## La2Ni2Au (Cmmm, no. 65)
optB86b-vdW results
remark: doubtful: it includes the strain energy of another functional's geometry
formation energy: -0.57 eV/atom

## Ba3In2O4S2 (I4/mmm, no. 139)
hybrid DFT (HSE06) results
formation energy: -2.00 eV/atom

## RbKAuBr4 (Pmmm, no. 47)
WC results
formation energy: -1.17 eV/atom

## Cu2RhTi2Al (I4/mmm, no. 139)
DFT-PBEsol results
formation energy: -0.44 eV/atom

## LaPtGe2 (Cmcm, no. 63)
PET-OMAD-S (machine-learned potential) results
formation energy: -0.96 eV/atom

## FePd3 (I4/mmm, no. 139)
DFT (r2SCAN) results
formation energy: -0.16 eV/atom
observed: FePd3 (Pm-3m): formation enthalpy -63.99 kJ/mol (high-temperature direct synthesis calorimetry)

## TiSiC2 (Pmc21, no. 26)
OFR2 results
remark: doubtful: it includes the strain energy of another functional's geometry
formation energy: -0.23 eV/atom

## VNi5 (C2/m, no. 12)
hybrid DFT (HSE06) results
remark: doubtful: it includes the strain energy of another functional's geometry
formation energy: 0.01 eV/atom

## plutonium ditelluride (P4/nmm, no. 129)
DFT (LDA) results
formation energy: -0.96 eV/atom

## Ga3Al4N3As4 (Imm2, no. 44)
PET-MAD-S 1.6 (machine-learned potential) results
formation energy: -0.45 eV/atom

## Hf2Ta3Nb2C7 (I4mm, no. 107)
r2SCAN-L results
remark: doubtful: it includes the strain energy of another functional's geometry
formation energy: -0.81 eV/atom

## MoCrP4 (Cm)
r2SCAN+rVV10 results
formation energy: -0.45 eV/atom

## Cs2PdHgCl6 (I4/mmm)
r2SCAN+SOC results
remark: doubtful: it includes the strain energy of another functional's geometry
formation energy: -1.42 eV/atom

## Mg2NiS3O (Amm2)
DFT (LDA) results
formation energy: -1.34 eV/atom

## Ca2MgAsSb (Cmc21, no. 36)
hybrid DFT (HSE06) results
formation energy: -1.11 eV/atom

## Rh3Cu (I4/mmm)
DFT (r2SCAN) results
formation energy: 0.08 eV/atom

## Li4AgCu (Amm2)
r2SCAN+SOC results
remark: doubtful: it includes the strain energy of another functional's geometry
formation energy: -0.03 eV/atom

## Rb2SrSnTe4 (I-42m, no. 121)
r2SCAN+SOC results
remark: doubtful: it includes the strain energy of another functional's geometry
formation energy: -1.12 eV/atom

## Co3Cu (P4/mmm, no. 123)
PET-OMat-S (machine-learned potential) results
formation energy: 0.09 eV/atom

## TaMoS2Te2 (Pm, no. 6)
PET-OMat-S (machine-learned potential) results
remark: doubtful: it includes the strain energy of another functional's geometry
formation energy: -0.61 eV/atom

## V3Ru5 (Pbam)
vdW-DF-C09 results
remark: doubtful: it includes the strain energy of another functional's geometry
formation energy: -0.24 eV/atom

## Mo8Ru (I4/mmm, no. 139)
r2SCAN+SOC results
remark: doubtful: it includes the strain energy of another functional's geometry
formation energy: 0.07 eV/atom

## Ba2PdCuP2 (P-6m2, no. 187)
SevenNet-0 (machine-learned potential) results
formation energy: -0.87 eV/atom

## WSnS2Te2 (Cm), sheet, 1 layer
optB88-vdW results
remark: doubtful: it includes the strain energy of another functional's geometry
formation energy: -0.04 eV/atom